Simulation summary

tetragonal TiMnRu₂ (P4/mmm)
functional: r2SCAN meta-GGA
formation energy from the elements: -0.51 eV per atom

rhombohedral ScAgTe₂ (R3m)
functional: evGW0@r²SCAN
calculated energy gap: 1.40 eV

NaAgS (F-43m)
functional: HSE06 hybrid DFT
mean atomic volume: 20.8 Å³ per atom

rhombohedral AuScS₂ (R-3m)
functional: MACE-MPA-0 (machine-learned potential)
lowest zone-center optical phonon frequency (negative if imaginary): 84.54 cm⁻¹

cubic Mg₃Y (Pm-3m)
functional: HSE06 hybrid DFT
mean atomic volume: 25.5 Å³ per atom

orthorhombic GeH₃Cl (Cmc2₁)
functional: PET-OMat-S+D3(BJ) (machine-learned potential)
remark: without LO-TO splitting
highest Γ-point phonon frequency: 2145 cm⁻¹

KMgBiBr6 (P312)
functional: DFT (PBEsol)
elastic tensor component C33: 10.88 GPa
elastic tensor component C44: 5.78 GPa
polycrystalline Poisson's ratio ν (Hill average): 0.317
aggregate compressional wave velocity V_P: 2.262 km/s
transverse elastic wave velocity in the polycrystal: 1.172 km/s
Debye characteristic temperature from elastic data: 119.6 K

AlB4N3P2 (Cm)
functional: r2SCAN meta-GGA
lowest zone-center optical phonon frequency (negative if imaginary): 200.4 cm⁻¹

tetragonal SrPb₂Bi (P4/mmm)
functional: HSE06 hybrid DFT
formation energy from the elements: -0.43 eV per atom

rhombohedral HfNb₄ (R-3m), lattice parameters set to TiNb₄ values
functional: DFT-LDA
density of states within about 0.2 eV of the Fermi energy: 1.359 states/eV per atom

ZrTaFe2 (P4/mmm)
functional: HISS
remark: doubtful
lowest zone-center optical phonon frequency (negative if imaginary): -66.28 cm⁻¹

hexagonal NbIrIn (P-62m)
functional: DFT (PBEsol)
intrinsic resistivity at 300 K: 51.6 uOhm cm

hexagonal Ca₂Cu₂SbAs (P-6m2)
functional: PET-OMAD-S (machine-learned potential)
remark: without LO-TO splitting
highest Γ-point phonon frequency: 240 cm⁻¹

In2Ga3P3As2 (R3m), +1.5% biaxial strain in the (11-20) plane, other dimensions held
functional: HSE03
calculated direct band gap: 0.507 eV
total energy per atom referenced to zero strain: 5.648 meV per atom
average in-plane stress (tensile positive): 2.473 GPa

trigonal ordered ZnS₀.₅Se₀.₅ (P3m1), uniaxial strain ∥ [0001]: +0.75%
functional: AM05
mean atomic volume: 21.5 Å³ per atom

hexagonal LaNi₃Cu₂ (P6/mmm), -1.2% (0001) biaxial strain
functional: HSE06 hybrid DFT
remark: without LO-TO splitting
highest Γ-point phonon frequency: 285 cm⁻¹

rhombohedral ordered CuS₀.₈Te₀.₂ (R3m)
functional: rMS-RPBEl
calculated energy gap: 0.00 eV

SrCa2Te3 (P-3m1)
functional: DFT (PBEsol)
calculated energy gap: 1.36 eV

cubic LiZnPtSn (F-43m)
functional: DFT (PBEsol)
remark: without LO-TO splitting
highest Γ-point phonon frequency: 329 cm⁻¹

monoclinic Ge₇C (Cm)
functional: vdW-DF3-opt1
formation energy from the elements: 0.27 eV per atom

Na4SSe (P4/mmm)
functional: MS2
calculated energy gap: 2.80 eV

orthorhombic Al₅Sb₃O₃ (Pmm2)
functional: r2SCAN meta-GGA
remark: without LO-TO splitting
highest Γ-point phonon frequency: 1082 cm⁻¹

monoclinic YIn₂Sc₃O₆ (C2/m)
functional: AM05
density of states within about 0.4 eV of the Fermi energy: 0.346 states/eV per atom

alpha-Sr2VO4 (I4/mmm)
functional: MACE-MPA-0 (machine-learned potential)
mean atomic volume: 13.7 Å³ per atom
measured: volume = 13.22 Å³/atom (diffraction)

monoclinic Li₂Al₂Se₃Te (C2)
functional: r2SCAN meta-GGA
mean atomic volume: 24.8 Å³ per atom

α-Co (P6₃/mmc), uniaxial strain ∥ [1-100]: -1%
functional: DFT (PBEsol)
remark: doubtful
⟨v_F⟩: 3.470 10⁵ m/s

rhombohedral BeCuAs (R-3m)
functional: r2SCAN meta-GGA
lowest zone-center optical phonon frequency (negative if imaginary): 48.52 cm⁻¹
κ_l,avg (300 K): 1.578 W/m·K
in-plane (⊥ c) lattice thermal conductivity at 300 K: 1.675 W/m·K
c-axis phonon thermal conductivity κ_ph at T = 300 K: 1.385 W/m·K
mean phonon thermal conductivity κ_ph at 300 K, excluding phonon-isotope scattering: 1.579 W/m·K

cubic NiS (Fm-3m)
functional: LDA (VWN)
density of states within about 0.4 eV of the Fermi energy: 0.691 states/eV per atom

rhombohedral Al₄C₃, -1% (10-10) biaxial strain
functional: DD-r²SCANH
calculated energy gap: 2.31 eV
measured: unstrained Al4C3 (R-3m): band gap = 2.3 eV (single crystal, optical absorption)

CsKIn2O2 (Cm), +1.2% shear strain between [001] and [010]
functional: r2SCAN meta-GGA
remark: without LO-TO splitting
highest Γ-point phonon frequency: 399 cm⁻¹

hexagonal PdAlO₂ (P6₃/mmc)
functional: optPBE-vdW
mean atomic volume: 10.7 Å³ per atom

monoclinic MgV₂Cl₆ (C2/m)
functional: HSE06+D3(BJ)
remark: not the ground state
highest spin moment of any atom: 2.633 μB